PBE run on MgZnNI (space group R3m), at 16 GPa finished: cell volume per atom = 14.8 Å³ per atom
PBE run on PbZrO2Se (space group No. 123), at 20 GPa (remark: doubtful: the cells may differ in a second way, such as a distortion that only some of them made, so their differences needn't come from the stated change) finished: cell volume per atom = 16.4 Å³ per atom
MACE-MPA-0 (machine-learned potential) run on WIr3O8 (space group No. 148) finished: cell volume per atom = 10.4 Å³ per atom
LDA (VWN) run on ScNbSe4 (space group No. 187), +2.4% equibiaxial strain in (0001) finished: calculated band gap E_g = 0.00 eV
r2SCAN+D3(BJ) run on zinc-blende BP finished: VRH Poisson's ratio = 0.120, Vickers hardness (empirical model) = 26.67 GPa, longitudinal sound velocity v_l (polycrystalline) = 11.66 km s⁻¹, transverse wave speed c_T in a polycrystalline solid = 7.667 km s⁻¹, elastic Debye temperature θ_D = 1106 K [expt.: Poisson's ratio 0.19, Knoop hardness 3200 kgf/mm² (sphalerite), Debye temperature 985 K]
AM05 run on rock-salt SnSe (space group No. 225) finished: bulk modulus K = 54 GPa [expt.: SnSe (Pnma): bulk modulus 31 GPa (isothermal)]
HSE06 run on Al2NP (space group No. 156) finished: calculated band gap E_g = 0.35 eV
PBEsol run on Ag3Ni (space group No. 221) (remark: doubtful) finished: DOS within ~0.2 eV of E_F = 0.512 states/eV per atom
LDA run on Cu2NI (space group I-4m2) finished: D_calc = 5.993 g/cm³, mean distance to the closest neighbouring atom = 2.002 Å, a = 3.531 Å, lattice parameter c = 11.91 Å, mean distance d_avg of the 4 nearest atoms from the I site = 3.018 Å
PBEsol run on Ti2C (space group Fd-3m) finished: heat of formation = -0.71 eV per atom
PBE+U run on Gd2Mn12Co5 (space group R-3m) finished: magnetic moment per atom = 0.22 μB/atom
revTPSS run on MgZnSn4O10 (space group No. 38) (remark: doubtful: it includes the strain energy of another functional's geometry) finished: heat of formation = -1.74 eV per atom